{"formula": "Ni2InSb", "sg": "Pmma, #51", "xc": "PBE", "density of states within about 0.2 eV of the Fermi energy [states/eV per atom]": 0.467}
{"formula": "HgGaSeTe", "sg": "C2", "case": "on the lattice of InGaSeTe", "xc": "revPBE", "theoretical bandgap [eV]": 0.77}
{"formula": "VSnPtSe6", "sg": "P3m1, #156", "case": "(0001) biaxial strain, ε = -1%", "xc": "rev-vdW-DF2", "magnetic moment per atom [μB/atom]": 0.13}
{"formula": "SnGe11", "sg": "P3m1, #156", "xc": "RPBE", "mean atomic volume [Å^3/atom]": 26.5}
{"formula": "FeAl2F9", "sg": "P-3m1, #164", "xc": "PBE+U", "unit cell dimension a [angstrom]": 5.264, "lattice parameter c [angstrom]": 6.473}
{"formula": "TiSnSSe3", "case": "2D form", "xc": "PBE", "density of states within about 0.2 eV of the Fermi energy [states/eV per atom]": 0.201}
{"formula": "AgInI2", "sg": "I4/mcm, #140", "case": "(110) biaxial strain, ε = -1%", "xc": "HSE06@PBE", "theoretical E_g (direct) [eV]": 1.195}
{"formula": "TiMoMn2", "sg": "Fm-3m, #225", "xc": "PBE", "mean atomic volume [Å^3/atom]": 13.2}
{"formula": "CdI2-type rhodium ditelluride", "measured": "RhTe2 (Pa-3): volume 22.27 Å³/atom (diffraction)", "xc": "MACE-MPA-0 (machine-learned potential)", "mean atomic volume [Å^3/atom]": 25.3}
{"formula": "PdCo2MnNi4", "sg": "P-4m2", "xc": "PET-OMat-S (machine-learned potential)", "mean atomic volume [Å^3/atom]": 11.6}
{"formula": "WMoRu2Co4", "sg": "Amm2", "xc": "PET-OMat-S (machine-learned potential)", "mean atomic volume [Å^3/atom]": 12.4}
{"formula": "ZrNiSi2", "sg": "Pmn21, #31", "case": "(001) plane strained biaxially by +1.6%, remaining dimensions unchanged", "xc": "LDA", "density of states within about 0.2 eV of the Fermi energy [states/eV per atom]": 0.274, "strain-induced change in total energy [meV atom⁻¹]": 8.860, "average in-plane stress (tensile positive) [GPa]": 6.247}
{"formula": "SmY2O4Cl", "sg": "P4/mmm, #123", "xc": "SevenNet-0 (machine-learned potential)", "remark": "without LO-TO splitting", "top zone-centre optical mode [cm⁻¹]": 524}
{"formula": "PdSi", "sg": "Pm-3m", "measured": "PdSi (Pnma): volume 14.65 Å³/atom (diffraction)", "xc": "r2SCAN", "mean atomic volume [Å^3/atom]": 14.0}
{"formula": "SnSiC2", "sg": "P63mc, #186", "xc": "PBE", "conduction-band effective mass [m_e]": 0.32}
{"formula": "YHf2Zr", "sg": "Pmm2, #25", "xc": "SevenNet-0 (machine-learned potential)", "formation energy per atom [eV/atom]": 0.12}